Computed values

compound, space group, case, method, remark, result, observed
orthorhombic SnSi₁₁, "C222, No. 21", +0.75% biaxial strain parallel to (001), GFN1-xTB (tight binding), -, cell volume per atom 17.4 Å^3/atom, -
type-VIII clathrate silicon, -, uniaxial strain ε = +1.2% along [001], DFT-PBE, -, E_strain 1.225 meV atom⁻¹; uniaxial tensile stress (negative in compression) 1.506 GPa, -
Nb3Sn, Pm-3m, -1.5% biaxial strain in the (111) plane, DFT-PBE, -, cell volume per atom 18.5 Å^3/atom, unstrained Nb3Sn (Pm-3n): volume = 18.42 Å³/atom (diffraction)
trigonal ZnSnPAs, "P3m1, No. 156", -, MACE-MPA-0 (machine-learned potential), -, bulk modulus B0 51 GPa, -
Ga2AlN3, Cm, -, revPBE, doubtful: it includes the strain energy of another functional's geometry, enthalpy of formation -0.76 eV/atom, -
NaLi2CuTiSe4, P-42m, -3% biaxial strain in the (001) plane, DFT-PBE, doubtful, orientationally averaged effective hole mass (harmonic average) 1.526 m_0, -
orthorhombic In₂Al₂P₃Sb, "Cmm2, No. 35", -, DFT-PBEsol, -, enthalpy of formation -0.26 eV/atom, -
MoCoSiGe, Pmm2, -, DFT-PBEsol, doubtful: it includes the strain energy of another functional's geometry, enthalpy of formation -0.16 eV/atom, -
orthorhombic sodium lanthanum titanate, "Amm2, No. 38", -2.4% biaxial strain parallel to (010), DFT-PBEsol, -, calculated bandgap 1.88 eV, -
rhombohedral PbSi₃C₆, "R3m, No. 160", -, rev-vdW-DF2, -, calculated density 5.390 g/cm³; average distance from each atom to its closest neighbor 1.833 Å; unit-cell edge length a 2.805 Å; lattice parameter c 49.32 Å; mean distance between the lead site and the 4 closest atoms 2.633 Å, -
tetragonal Rb₂ScAgCl₆, "P4/mmm, No. 123", "+3% [110] uniaxial strain, lateral dimensions fixed", DFT-PBEsol, -, orientationally averaged effective hole mass (harmonic average) 0.826 m_0; E_strain 2.465 meV atom⁻¹; uniaxial tensile stress (negative in compression) 1.031 GPa, -
trigonal ordered CdS₀.₅Te₀.₅, "P3m1, No. 156", +3% biaxial strain parallel to (0001), PBE+D4, without LO-TO splitting, highest optical phonon frequency at Γ 249 cm^-1, -